Simulation summary

When CoPt2Al2 (space group Imm2) (on the lattice of CoNi2Al2) is calculated with DFT (r2SCAN), the density of states within about 0.2 eV of the Fermi level is 0.497 states/eV per atom.
When SnGe2O6 (space group C222) (at 5 GPa) is calculated with DFT-PBE, the mean electron mass is 0.41 m_e.
We ran DFT-PBE on Rb2Sn2Cl3I3 (space group Pmmm) and found that its lattice constant a is 5.523 Å, its lattice constant b is 6.041 Å, its lattice constant c is 12.66 Å, its density is 3.521 g/cm³ and its mean distance to the nearest neighbour is 3.125 Å.
We ran DFT-PBE on HgZnSSe (space group P3m1) (-4.5% biaxial strain in the (0001) plane) and found that its lattice constant a is 3.934 Å, its lattice constant c is 28.34 Å, its density is 6.593 g/cm³, its mean distance to the nearest neighbour is 2.446 Å, its shortest distance from Zn to its first shell of neighbours is 2.325 Å and its longest distance from Zn to its first shell of neighbours is 2.458 Å.
We ran LDA (VWN) on OsPt₂ (space group Immm) and found that its density of states within about 0.2 eV of the Fermi level is 1.361 states/eV per atom and its mean Fermi velocity is 3.479 10⁵ m/s.
We ran DFT-PBE on ordered GaP₀.₅As₀.₅ (space group P4̄m2) ([110], [001] shear strain component = +1.5%) (remark: doubtful) and found that its static permittivity is 15.1.
When SnReS3Te (space group P3m1) is calculated with PBE+D3(BJ), the volume is 21.6 Å³/atom.
When Hg₄SeTe₂S (space group Aem2) ((001)-plane biaxial strain: -1.5%) is calculated with Stillinger-Weber (force field), the volume is 29.6 Å³/atom.
When cesium hexafluorostannate (Cs₂SnF₆) (space group Fm3̄m) is calculated with DFT-PBEsol, the shear modulus (Hill average) is 5.65 GPa, the Young's modulus (Hill average) is 14.96 GPa, the elastic constant C11 is 21.84 GPa, the elastic constant C12 is 10.24 GPa and the elastic constant C44 is 5.55 GPa.
We ran DFT (r2SCAN) on GaAl3N4 (space group P-43m) and found that its hole mass (harmonic mean over directions) is 0.642 m_e.
When ScCu₂GaO₄ (space group P3̄m1) (-1.6% axial strain in the [0001] direction) is calculated with PBE+U, the volume is 12.3 Å³/atom.
When HfTaNb₂N₄ (space group C2/m) is calculated with DFT-PBE, the lattice constant a is 10.40 Å, the lattice constant b is 3.143 Å, the lattice constant c is 5.487 Å, the density is 11.28 g/cm³, the mean distance to the nearest neighbour is 2.188 Å and the β of the conventional cell is 99.30 °.
When Mg3CdZn4O8 (space group Pm) is calculated with SevenNet-0 (machine-learned potential), the energy of formation is -1.86 eV/atom.
We ran rev-vdW-DF2 on Ge4STe3 (space group Pm) (-1% uniaxial strain along [001]) and found that its longest distance from S to its first shell of neighbours is 2.584 Å and its mean transverse strain is 0.043 %.
When ordered GaTe₀.₅Se₀.₅ (space group P3̄m1) (-0.75% axial strain in the [11̄00] direction) is calculated with PBE0, the computed band gap is 1.78 eV. In the lab, GaTe0.5Se0.5 (alloy, monoclinic, C2/m) shows a band gap of 1.8 eV (nanostructure, photoluminescence).
We ran PET-OMat-S (machine-learned potential) on Ta2V3CN4 (space group P3m1) (-1.2% biaxial strain in the (10-10) plane) and found that its energy relative to the unstrained cell is 6.677 meV/atom and its mean in-plane stress, positive in tension is -9.503 GPa.